tetragonal Ag₂CdGeTe₄ [I4̄2m]; DFT-r2SCAN (remark: doubtful: the gap is so narrow that the bands may be crossed or inverted); theoretical energy gap: 0.1 eV
LuScCS [R3m]; DFT-PBEsol (remark: doubtful); 300 K lattice-scattering resistivity in the basal plane: 39.90 μΩ cm; phonon contribution to the c-axis resistivity at 300 K: 47.69 μΩ cm; e-ph coupling constant: 0.132; 300 K electron mean free path: 19.98 nm
B8 AlAs; GFN1-xTB (tight binding) (remark: doubtful: it relaxed to a cell whose proportions differ from the given one's by over 8%); V/N: 17 Å3/atom [measured: AlAs (F-43m): volume = 22.67 Å³/atom (diffraction)]
triclinic SrCu₂SiS₃Se [P1], under biaxial strain of +1.6% in the (001) plane, other dimensions fixed; M08-HX; theoretical energy gap: 4.9 eV
cubic K₂SrOsO₆ [Fm3̄m]; DFT-PBEsol; average electron effective mass: 0.79 m₀
rhombohedral K₃ScCl₆ [R3̄]; DFT-HSE06; cell parameter a: 7.727 Å; lattice constant c: 18.09 Å; volumetric mass density: 1.997 g/cm3; mean nearest-neighbour (NN) spacing: 2.692 Å; average nearest-neighbor distance around K (CN = 6): 3.191 Å
Rh2AlSi2 [C2/m]; BLYP; N(E) within ~0.4 eV of E_F: 0.244 states/eV per atom
tetragonal La₄N₃ [I4/mmm]; DFT-r2SCAN; 300 K lattice-scattering resistivity in the basal plane: 33.77 μΩ cm; phonon contribution to the c-axis resistivity at 300 K: 58.50 μΩ cm; e-ph coupling constant: 0.530; 300 K electron mean free path: 4.877 nm
In2Ga2AlAs4P [Cm]; DFT-r2SCAN; hole effective mass (harmonic mean over directions): 0.149 m₀; largest normal-mode wavenumber at the simulation cell's Brillouin-zone center: 354.2 1/cm; energy of mixing ΔE_mix (reference states: In₂Ga₂AlP₅ and In₂Ga₂AlAs₅, both in space group Imm2): 7.542 meV per atom
rhombohedral Al₅As₂Sb₃ [R3m]; WC; theoretical minimum direct band gap: 0.458 eV
rhombohedral HfZrTiN₂ [R3m]; r²SCAN+SOC; N(E) within ~0.2 eV of E_F: 0.345 states/eV per atom
rhombohedral In₃Al₂P₂As₃ [R3m], under biaxial strain of -1% in the (0001) plane; B3LYP; theoretical minimum direct band gap: 1.240 eV; strain-induced change in total energy: 2.257 meV per atom; average in-plane normal stress (+ tensile, − compressive): -1.415 GPa